Calculations on magnesium tantalum nitride (Mg₂TaN₃) [Cmc2₁, #36] with r2SCAN yield a density ρ of 5.70 g/cc and a cohesive energy per atom of 5.56 eV per atom.
With HSE06, we obtain for Cd₃STe₂ [Cc, #9] a calculated band gap of 1.55 eV.
Calculations on TaReSi [Pnma] with r2SCAN yield a V/N of 15.1 Å^3/atom.
With r2SCAN, we obtain for yttrium zinc phosphide (YZn₃P₃) [P6₃/mmc, #194] an E_f of -0.75 eV per atom.
Calculations on 1T-Se₂V [P3̄m1, #164] with r2SCAN yield a density ρ of 5.36 g/cc, a formation energy with respect to competing phases of 14 meV/atom, a cohesive energy per atom of 4.08 eV per atom and a DOS at EF of 0.43 per eV per atom.
Calculations on yttrium copper telluride (Y₅Cu₂Te₂) [Cmce, #64] with HSE06 yield a calculated band gap of 0.00 eV.
With r2SCAN, we obtain for intermetallic Ca₂Ni₉Ga [Cmmm, #65] an E_f of -0.17 eV per atom.
With r2SCAN, we obtain for the (111) surface of Ta2MoIr [Fm-3m] an E_surf of 3.04 J/m².
With r2SCAN, we obtain for strontium titanium oxide (Sr₂Ti₆O₁₃) [C2/m, #12] a net magnetic moment μ of 0.00 μB per atom.
Calculations on the (015) surface of Ti2PdCu2 [Immm] (slab: large) with the study of adsorption in BEEF-vdW (on RPBE's structures) yield a BEEF-vdW ensemble standard deviation of the CO adsorption energy of 0.20 eV.
Calculations on a (012)-oriented surface of intermetallic Hf₃V₂Ga₆ [Pmmn, #59] with r2SCAN yield an E_surf of 1.86 J/m².
Calculations on hydrogen at an interstitial site (Hᵢ) in intermetallic MgCu₄In [F4̄3m, #216] with r2SCAN yield a binding energy (BE) of one additional H atom of -0.29 eV, a relaxation volume of one H interstitial of 3.8 Å^3 and a change in total cell magnetisation on addition of one hydrogen atom of 0.00 Bohr magnetons.
Calculations on Ge₂O₇Y₂ [C2/m, #12] with r2SCAN yield a V/N of 14.2 Å^3/atom. Experiment gives Ge2O7Y2 (P43212) a volume of 13.01 Å³/atom (295 K, diffraction).
Calculations on scandium zirconium nitride (Sc₃ZrN₄) [Cmmm, #65] with PBEsol yield a V/N of 11.3 Å^3/atom.
With r²SCAN+U, we obtain for BaFe2O(PO4)2 [Pnma] a density ρ of 3.99 g/cc and a formation energy with respect to competing phases of 24 meV/atom.
With r2SCAN, we obtain for intermetallic Mg₃₂Pt₁₆AlSn₁₅ [Fmm2, #42] a net magnetic moment μ of 0.00 μB per atom.